Computed values

Zr₂AgAuZn₂ in P-6m2, at 5 GPa / GGA-PBEsol / minimum optical phonon frequency ω_min at the Γ point (imaginary modes negative): 87.15 1/cm
Ba₃Lu₄O₉ in R3, +1.2% biaxial strain in the (10-10) plane / r²SCAN / strain energy Es: 3.245 meV per atom / half-trace of the in-plane stress tensor (compression negative): 2.668 GPa
CrSbF₆ in R-3, on the lattice of MoSbF6 / GGA-PBEsol (remark: doubtful: two programs disagree under PBEsol) / largest atomic spin magnetic moment: 2.527 μ_B
H4PbNCl3 in R3, +3.38% shear strain between [1-100] and [0001] / GGA-PBEsol / strain energy Es: 0.651 meV per atom / shearing stress (τ): 0.325 GPa
Fe₂Co₂NiPt₃ in Fmmm / PET-OMat-S (machine-learned potential) / bulk modulus: 165 GPa
ordered Sc₀.₇₅In₀.₂₅N in Pmmm / GGA-PBEsol / atomic volume: 11.5 A^3/atom
calcium peroxide (CaO₂) in Cmcm, -3% biaxial strain in the (001) plane / HSE / lattice parameter a: 4.469 Å / lattice constant b: 7.887 Å / lattice parameter c: 4.651 Å / crystallographic density Dx: 2.921 g cm⁻³ / nearest-neighbor distance averaged over all atoms: 1.748 Å / minimum distance from Ca to its nearest neighbors: 2.297 Å; vs expt.: unstrained CaO2 (I4/mmm): density 3.23 g/cm³
NaC2N2Br in C2/m / WC / E_form: 0.16 eV atom⁻¹
LiAlS2 in R-3m / GGA-PBEsol / effective mass of electrons: 0.51 m_0
Cd2HgSeTe2 in Imm2 / LDA (remark: without LO-TO splitting) / top zone-centre optical mode: 178 1/cm
CaMg₅La₄ in P2/m / HSE / theoretical electronic band gap: 0.00 eV
LaNi₃Cu₂ in Cmmm / MACE-MPA-0 (machine-learned potential) (remark: without LO-TO splitting) / top zone-centre optical mode: 259 1/cm
Ba₂MgB₂O₆ in C2/m / HSE / theoretical electronic band gap: 6.75 eV
Cu2InAlSSe3 in P1 / GGA-PBEsol / effective mass of electrons: 0.07 m_0
BaSnSSe in Pmm2 / GGA-PBEsol (remark: doubtful) / average ε∞: 12.34 / direction-averaged n(0): 3.513
Ca₄Bi₆O₁₃ in Amm2 / r²SCAN / atomic volume: 16.3 A^3/atom
La₂NiZn in Amm2, +3% biaxial strain in the (001) plane, other dimensions held / GGA-PBEsol (remark: without LO-TO splitting) / top zone-centre optical mode: 163 1/cm
Cs₂Be₂PAs in P-6m2 / GGA-PBEsol / stiffness matrix element C44: 19.59 GPa / Poisson's ratio from the Hill-averaged bulk and shear moduli: 0.203 / aggregate compressional wave velocity VP: 4.360 km s⁻¹ / transverse wave speed cT in a polycrystalline solid: 2.660 km s⁻¹ / Debye characteristic temperature from elastic data: 300.8 K
Ca2LaLu in P4mm / GGA-PBEsol / stiffness matrix element C13: 20.73 GPa / stiffness matrix element C33: 35.04 GPa / stiffness matrix element C44: 19.47 GPa / Drude ħω_p (rms average over x, y and z): 2.065 eV / in-plane Drude plasma frequency: 2.044 eV / c-axis Drude plasma frequency: 2.106 eV
Mg₂OS in Pmmn, +1.6% biaxial strain in the (001) plane / r2SCAN+D3(BJ) / strain energy Es: 4.593 meV per atom / half-trace of the in-plane stress tensor (compression negative): 3.430 GPa
baddeleyite (zirconia), at 5 GPa / TM / atomic volume: 11.3 A^3/atom; vs expt.: ZrO2 (P21/c) at ambient pressure: volume 11.88 Å³/atom (diffraction)
CdZn₂Te₃ in Cc / r²SCAN / εs: 10.7
ordered TiSi₀.₂₅Ge₀.₇₅ in Cm / AM05 (remark: doubtful: it includes the strain energy of another functional's geometry) / E_form: -0.71 eV atom⁻¹
Mg₂HgZn₃S₆ in P3m1 / GGA-PBEsol / effective mass of electrons: 0.18 m_0